With learned potential, on a structure that it relaxed and DFT didn't, we obtain for the (0 1 0) face of Rh3Ni (Pmmn) a machine-learning force field (MLFF) adsorption energy ΔE_ads of N at a geometry relaxed only with the MLFF of -0.27 eV, a machine-learning force field (MLFF) adsorption energy ΔE_ads of O at a geometry relaxed only with the MLFF of 0.49 eV and an adsorption energy of N relative to that of O from a machine-learned potential, on a structure relaxed with that potential rather than DFT of -0.76 eV.
Calculations on LaTa3O9 (Pnma) with r2SCAN meta-GGA yield a modulus of rigidity (G) of 104 GPa and a Young's modulus E of 263 GPa.
With r2SCAN meta-GGA, we obtain for ScTi5C4N2 (Pmmm) a mean atomic volume of 10.3 Å3/atom.
Calculations on AlSiAs (P3m1) with r2SCAN meta-GGA yield a calculated electronic band gap of 0.00 eV.
With r2SCAN meta-GGA, we obtain for the (1 0 1) face of Pd8AgCs15I16Cl32 (Imm2) an E_surf of 0.11 J m⁻².
With r2SCAN meta-GGA, we obtain for actinium oxide (P-3m1) a net magnetic moment μ of 0.00 Bohr magnetons per atom.
With HSE06 hybrid DFT, we obtain for zinc-blende GeSi a calculated direct band gap of 2.55 eV and a calculated fundamental gap including spin–orbit effects of 1.03 eV. Experiment gives Si0.5Ge0.5 (alloy, amorphous) an optical gap of 1.45 eV (film, hydrogenated a-Si,Ge:H, about 50 at.% Ge, glow discharge, Tauc plot).
With r2SCAN+U+rVV10, we obtain for PbFe6(SO4)4(OH)12 (R-3m) a mass per unit volume of 3.65 g cm⁻³ and a formation energy ΔE_cp relative to the most competing phases of -7 meV per atom. Measurements on it find a density of 3.65 g/cm³ (plumbojarosite).
With r2SCAN meta-GGA, we obtain for the (02-21) surface of WB6O12 (R-3) a valence band maximum below the vacuum level of 8.09 eV.
With r2SCAN+rVV10, we obtain for Cd2HgTe3 (Cmc2_1) a calculated direct band gap of 0.66 eV.
Calculations on pyrochlore lanthanum stannate with r2SCAN meta-GGA yield a formation energy per atom of -2.81 eV atom⁻¹. Measurements on La2Sn2O7 (Fd-3m) find a formation enthalpy of -3091 kJ/mol (drop solution calorimetry with the oxides' enthalpies).
Calculations on Cu4TeS (C222_1) (element: Cu, temperature: 600, vacancies: 0) with PET-MAD corrected by r2SCAN+rVV10, by classical dynamics yield a log₁₀ D*_Cu (600 K, perfect crystal, value or upper limit) of -5.05 log₁₀ of cm²/s, a log10 partial ionic conductivity of copper at 600 K with no defects introduced (DFT-corrected force-field MD, value or upper bound) of 0.31 S/cm and an activation energy of copper self-diffusion in the defect-free crystal from molecular dynamics with a DFT-corrected interatomic potential of 0.21 eV.
Calculations on SrGe(PO4)2 (C2/m) with r2SCANh yield a net magnetic moment μ of 0.00 Bohr magnetons per atom.
Calculations on TaMgCN (P4/mmm) with r2SCAN meta-GGA yield a mean atomic volume of 10.6 Å3/atom.
With a hybrid's calculation of manganese's light (HSE06 ΔSCF on r2SCAN+U's structure, scaled to measurement), we obtain for calcium metagermanate (I4_1/a) an E_em(Mn²⁺) of 1.97 eV.
Calculations on Cu3NdSe2S (Pnma) with HSE06+D3 yield a mean atomic volume of 18.2 Å3/atom.
With r2SCAN+D4, we obtain for BiICl4 (C2/c) a formation energy per atom of -0.84 eV atom⁻¹.
With r2SCAN meta-GGA, we obtain for PdRe3 (P6_3/mmc) (non-spin-polarized) a formation energy per atom of -0.06 eV atom⁻¹.
With r2SCAN meta-GGA, we obtain for Pt3Sc4GeO14 (R-3m) a K_0 of 227 GPa.
Calculations on AlTi5Sb3 (P6_3/mcm) with r2SCAN meta-GGA yield a modulus of rigidity (G) of 74 GPa and a Young's modulus E of 184 GPa.
With DFT (PBEsol), we obtain for Sn2Nb3C2 (R-3m) a mass per unit volume of 8.38 g cm⁻³, a formation energy ΔE_cp relative to the most competing phases of 56 meV per atom and a density of states at the Fermi level of 0.55 per eV per atom.
With r2SCAN meta-GGA, we obtain for gallium arsenide (Pnnm) a net magnetic moment μ of 0.00 Bohr magnetons per atom.
Calculations on VTi2P3O14 (R-3) with r2SCAN+U yield a formation energy per atom of -2.68 eV atom⁻¹.
Calculations on PtTlPb (F-43m) with r2SCAN+rVV10 yield a mass per unit volume of 13.67 g cm⁻³, a formation energy ΔE_cp relative to the most competing phases of 17 meV per atom, a cohesive energy per atom of 4.03 eV atom⁻¹ and a density of states at the Fermi level of 0.38 per eV per atom.